Calculated properties

At the r2SCAN+rVV10 level, the (1 1 0) facet of monoclinic Sn3WO6 (space group C2/c) (remark: perhaps lowered by a distortion) shows a surface energy σ of 0.39 J/m2.

According to r2SCAN+rVV10, monoclinic Ag2HgSnTe2Se2 (space group C2) has a bulk elastic modulus of 36 GPa.

According to DFT-r2SCAN, the (2 1 0) facet of orthorhombic HfGe (space group Pnma) has a surface energy σ of 1.16 J/m2.

At the DFT-r2SCAN level, cubic Mg3ZnS4 (space group P-43m) shows a bulk elastic modulus of 64 GPa.

According to Boltzmann equation in r2SCAN+U, rhombohedral CrVO3 (space group R3c) has a relative contribution of phonon coherences to the lattice thermal conductivity at 300 K (BTE, r2SCAN+U) of 1.00 % and a mean relative phonon linewidth at 300 K (r2SCAN+U) of 0.7 %.

According to HSE06 with spin-orbit coupling, on the junction's k-mesh, monoclinic ZnBe2Te3 (space group Cc) has a calculated SOC-included band gap of the junction's host crystal of 2.39 eV.

At the DFT-PBEsol level, cubic niobium monoxide (NbO) (space group Pm-3m) shows an ω_log of 26.7 meV, a London magnetic penetration depth of the defect-free crystal of 43 nm, an intrinsic coherence length ξ0 of 419 nm, a superconducting gap variation over the Fermi surface of 97 % and a twice the first moment of the Eliashberg function α²F(ω) of 496 meV².

According to Boltzmann equation in r2SCAN, monoclinic Ga2S3 (space group Cc) has a coherence fraction κC/(κP + κC) at 300 K from r2SCAN BTE calculations of 1.17 %, a κph anisotropy ratio (max/min, 300 K, r2SCAN-BTE) of 1.68, a lowest principal lattice thermal conductivity at 300 K from the phonon Boltzmann equation with r2SCAN force constants of 6.42 W/(m K), an average phonon linewidth-to-frequency ratio at 300 K from the Boltzmann transport equation with r2SCAN of 1.02 % and a mean κ_lat at T = 300 K obtained by solving the phonon Boltzmann equation with r2SCAN force constants of 8.00 W/(m K).

According to r2SCAN, from the optical spectrum, hexagonal TaWSe4 (space group P-6m2) has a Drude plasma frequency of 2.05 eV.

According to r2SCAN+rVV10, orthorhombic Ca2MnAs2 (space group Ibam) has a V/N of 23.7 A^3/atom.

According to r2SCAN+U, tetragonal lead nickel vanadate (PbNi2V2O8) (space group I4_1cd) has a maximum longitudinal piezoelectric coefficient d33 of 4.3 pC/N, a maximum longitudinal piezoelectric stress coefficient of 0.72 C m⁻², a maximum effective transverse piezoelectric coefficient e31,f of 0.39 C m⁻², a dh of 6.3 pC/N, a minimum principal piezoelectric strain coefficient for a field along the polar axis of 2.0 pC/N and a largest shear piezoelectric strain constant of 7.8 pC/N.

According to r2SCAN+U, trigonal Mn4Ta2O9 (space group P-3c1) has a calculated minimum direct band gap of 3.14 eV. Measurements on it find a band gap of 3.5 eV (powder, UV-vis diffuse reflectance).